zircon-type HfSiO4
functional: PBE
volume per atom: 11 Å3/atom
experiment: volume 10.73 Å³/atom (diffraction)

Co2(PO4)F (space group P-1, #2)
functional: r²SCAN+U
formation enthalpy: -2.1 eV atom⁻¹

Rb2S3 (space group Cmc2_1, #36)
functional: G0W0 with the Bethe-Salpeter equation (from r²SCAN)
calculated G0W0+BSE optical gap: 2.44 eV
energy of the lowest-lying direct excitonic state at the G₀W₀+BSE level: 2.49 eV
calculated electron–hole binding energy counted in the optical gap E_opt: 0.94 eV

KHgP (space group P-6m2, #187)
functional: r2SCAN
ρ_calc: 5.35 g/cm^3
E_compound − E_competing phases: 51 meV per atom
atomization energy per atom: 1.95 eV atom⁻¹
electronic density of states at the Fermi level N(EF): 0.02 per eV per atom

Ra2UZrO6 (space group Fm-3m, #225)
functional: r²SCAN+U
bulk modulus: 142 GPa

KLaF4 (space group P3), no spin
functional: PBE
ρ_calc: 4.37 g/cm^3
atomization energy per atom: 5.33 eV atom⁻¹

BaAlO(BO3) (space group Pnma, #62)
functional: r2SCAN
magnetic moment: 0.0 μ_B/atom

Er2YO4I (space group Cmcm, #63)
functional: PBE
ρ_calc: 7.19 g/cm^3
E_compound − E_competing phases: 31 meV per atom

CaCoF6 (space group R-3, #148)
functional: r2SCAN
formation enthalpy: -2.8 eV atom⁻¹

DyBr3 (space group R-3, #148)
functional: PBE
ρ_calc: 4.03 g/cm^3
E_compound − E_competing phases: -353 meV per atom
experiment: density 4.78 g/cm³ (FeCl3 type)

CsZnH3 (space group P63/mmc)
functional: r2SCAN
formation enthalpy: -0.2 eV atom⁻¹

EuOsB4 (space group Cmmm, #65)
functional: r2SCAN
largest atomic magnetic moment: 6.39 μ_B
spontaneous magnetization: 1.16 T
abs(P(EF)): 63 %
energetic preference for ferromagnetism over the lowest-lying alternative ordering: 13 meV per magnetic atom

SrRu2B2 (space group Fddd, #70)
functional: r2SCAN
ρ_calc: 6.82 g/cm^3
atomization energy per atom: 5.70 eV atom⁻¹
electronic density of states at the Fermi level N(EF): 0.45 per eV per atom

Rb5TlO4 (space group Pmmn, #59)
functional: r2SCAN
volume per atom: 25 Å3/atom

Cs2YInBr6 (space group Fm-3m, #225)
functional: r²SCAN+rVV10
ρ_calc: 3.93 g/cm^3
E_compound − E_competing phases: 49 meV per atom
atomization energy per atom: 3.58 eV atom⁻¹

SnSi3S8 (space group P1, #1)
functional: r²SCAN+rVV10
formation enthalpy: -0.7 eV atom⁻¹

Li2TiO3 (space group Fddd, #70)
functional: r2SCAN
bulk modulus: 125 GPa

CaGd2O4 (space group Cmcm, #63)
functional: r2SCAN
formation enthalpy: -3.5 eV atom⁻¹

AgCoO2 (space group P6_3/mmc, #194)
functional: r²SCAN+U
volume per atom: 11 Å3/atom

ThIrSi (space group I4_1md, #109)
functional: PBE
volume per atom: 21 Å3/atom

RbNbO3 (space group Pbcm)
functional: r2SCAN
formation enthalpy: -2.6 eV atom⁻¹

NiZrS2 (space group C2/m, #12)
functional: r²SCAN+rVV10
ρ_calc: 5.25 g/cm^3
atomization energy per atom: 5.61 eV atom⁻¹
electronic density of states at the Fermi level N(EF): 0.06 per eV per atom

SrZrTeO6 (space group P312, #149)
functional: r2SCAN
formation enthalpy: -2.5 eV atom⁻¹

Mn2CoNiGe2 (space group P-6m2)
functional: r2SCAN
formation enthalpy: -0.2 eV atom⁻¹

CeNiP (space group P6_3/mmc, #194)
functional: r2SCAN
G-modulus: 64 GPa
Young's modulus E: 161 GPa

BaRh3Pb2 (space group P6/mmm, #191)
functional: r2SCAN
ρ_calc: 10.48 g/cm^3
E_compound − E_competing phases: 65 meV per atom
atomization energy per atom: 4.28 eV atom⁻¹
electronic density of states at the Fermi level N(EF): 0.49 per eV per atom

Mn4BeAl3 (space group P4/mmm, #123)
functional: r2SCAN
formation enthalpy: -0.2 eV atom⁻¹

Ra2SrTeO6 (space group Fm-3m, #225)
functional: r2SCAN
volume per atom: 16 Å3/atom

MgZrS2 (space group P63/mmc)
functional: r2SCAN
volume per atom: 18 Å3/atom

AgNbO3 (space group I4cm)
functional: r2SCAN
magnetic moment: 0.0 μ_B/atom

InSn2I5 (space group I4/mcm, #140)
functional: r²SCAN+rVV10
ρ_calc: 5.60 g/cm^3
E_compound − E_competing phases: 12 meV per atom
atomization energy per atom: 2.62 eV atom⁻¹

CuZnPS4 (space group I-4)
functional: HSE06
calculated smallest valence-to-conduction band separation at the same k-point: 3.32 eV